Simulation summary

A freestanding sheet of δ-gallium selenide (2-layer slab) was studied in PBE0@PBE, where its ionization potential equals 6.2 eV. Experiment gives GaSe (phase not stated) an ionisation energy of 5.4 eV. Within DFT (PBEsol), the monoclinic AuAlAsBr (010) surface (space group Cc, no. 9) (slab thickness = 18.2 Å) is found to have a mean distance to the nearest neighbour of 2.434 Å, a distance between the film's outermost nuclei of 17.75 Å and a shortest distance between two atoms of 2.351 Å. KLaZrSnO6 (space group I4/mmm) was studied in DFT (PBEsol), where its calculated band gap equals 3.7 eV. the rhombohedral In2GaAl2Sb5 (11-20) surface (space group R3m, no. 160) (slab thickness = 6.8 Å) was studied in DFT (PBE), where its electron affinity equals 4.5 eV. Within DFT (PBEsol), the rhombohedral Pb4SnSeTe4 (11-20) surface (space group R3m, no. 160) (slab thickness = 6.8 Å) is found to have a mean distance to the nearest neighbour of 2.893 Å, a distance between the film's outermost nuclei of 4.560 Å and a shortest distance between two atoms of 2.557 Å. Within DFT (PBE), the (10-11) surface of trigonal Te (space group P3221) (8.5 Å film) is found to have a work function of 4.5 eV. In experiments on Te (P3121), the work function is 4.95 eV. the monoclinic Ga4AlAs4Sb (010) surface (space group Cm, no. 8) (slab thickness = 8.1 Å) was studied in PET-OMAD-S (machine-learned potential), where its surface energy equals 0.6 J/m2. tetragonal Al2AsPO8 (space group I-4, no. 82) was studied in DFT (PBEsol), where its calculated band gap equals 4.4 eV. Within PET-OMAD-S (machine-learned potential), the (010) surface of GaAl2PAs2 (space group Imm2) (12.0 Å film) is found to have a surface energy of 0.8 J/m2. Tantalum substituting for hafnium in tetragonal HfZrSi2O8 (space group I-4m2, no. 119) (1 out of 4) was studied in DFT (PBE), where its lattice constant a equals 6.664 Å, its lattice constant c equals 6.001 Å, its mean distance from the doped site to its 8 nearest neighbours equals 2.182 Å and its change in volume per atom equals -0.202 %. Within DFT (PBEsol), the tetragonal TiNbCN (110) surface (space group P4/mmm, no. 123) (slab thickness = 6.5 Å) is found to have a work function of 3.4 eV. Within DFT (r2SCAN), monoclinic WTeS (space group C2/m, no. 12) is found to have a calculated band gap of 0.8 eV. cubic Si4Ge3C (space group P-43m, no. 215) was studied in DFT (LDA), where its density of states within about 0.4 eV of the Fermi level equals 0.078 states/eV per atom, its highest zone-centre vibration of the computed cell equals 580.3 cm⁻¹ and its energy of mixing from SiGe and SiC in the F-43m structure equals 265.3 meV/atom. Neutral platinum on the silicon site (site 4 of 4) in monoclinic ZrPt3Si4 (space group Pm, no. 6) (cell size N_atoms = 32) was studied in DFT (r2SCAN), where its density of states within about 0.4 eV of the Fermi level equals 0.373 states/eV per atom. A freestanding sheet of TaNbMo2Se8 was studied in DFT (PBE), where its calculated band gap equals 0.0 eV. Within WC, the orthorhombic Pt2GaSb (100) surface (space group Pmn2_1, no. 31) (slab thickness = 7.6 Å) is found to have a work function of 4.6 eV.